Task: estimate the r²SCAN result for AgCdPO4 (I-4).
Answer: lowest Γ-point phonon frequency excluding acoustic modes (imaginary reported as negative) 55.20 1/cm, mean clamped-ion dielectric constant 2.963, mean long-wavelength refractive index 1.721 and birefringence (n_e − n_o) -0.033

Q: What does r2SCAN+D3(BJ) give for HfSeS (P-3m1) (4 + 4 superlattice)?
A: The density ρ is 6.786 g cm⁻³, the mean nearest-neighbour distance is 2.588 Å, the length of lattice vector a is 3.683 Å, the c-axis lattice parameter is 24.13 Å, the average distance from S to its 3 nearest neighbors is 2.542 Å and the average distance from Se to its 3 nearest neighbors is 2.655 Å.

Task: estimate the PBEsol result for CaCuZn2 (R3m).
Answer: ΔE_f -0.2 eV per atom

Task: estimate the r2SCAN+D3(BJ) result for TiNbSe4 (P2/m).
Answer: D(E) averaged from about 0.4 eV below to about 0.4 eV above E_F 0.494 states/eV per atom and max. Γ phonon freq. (computed cell) 314.7 1/cm

Task: estimate the rVV10 result for Na2PtI6 (R-3) (+3% uniaxial strain along [11-20]).
Answer: average volume per atom 35 A^3/atom

Task: estimate the PBEsol result for K2Ag2ThS4 (C2/m) (-0.8% uniaxial strain along [100]).
Answer: lowest Γ-point phonon frequency excluding acoustic modes (imaginary reported as negative) 62.14 1/cm

Task: estimate the r²SCAN result for W6PtAl (Pm-3) (on the lattice of Nb6PtAl).
Answer: D(E) averaged from about 0.2 eV below to about 0.2 eV above E_F 0.458 states/eV per atom

Q: What does optB88-vdW give for Ba2GeI6 (R-3m)?
A: The stiffness matrix element C13 is 14.43 GPa, the stiffness matrix element C33 is 24.58 GPa, the stiffness matrix element C44 is 9.80 GPa and the Poisson's ratio (Hill) is 0.332.

Task: estimate the r2SCAN+D3(BJ) result for SiBiTe3 (R-3).
Answer: computed minimum direct energy gap 1.052 eV
Experiment gives it a band gap of 0.25 eV (infrared absorption edge).

Task: estimate the r²SCAN result for A15 Mo3Sn (Pm-3n) (-1% biaxial strain in the (001) plane) (remark: without LO-TO splitting).
Answer: ω_max(Γ) 254 1/cm

Task: estimate the HSE12 result for Ti2Zr2N (P4/mmm).
Answer: D(E) averaged from about 0.4 eV below to about 0.4 eV above E_F 0.569 states/eV per atom

Q: What does r2SCAN+rVV10 give for HfPdNi (I4mm)?
A: The ΔE_f is -0.6 eV per atom.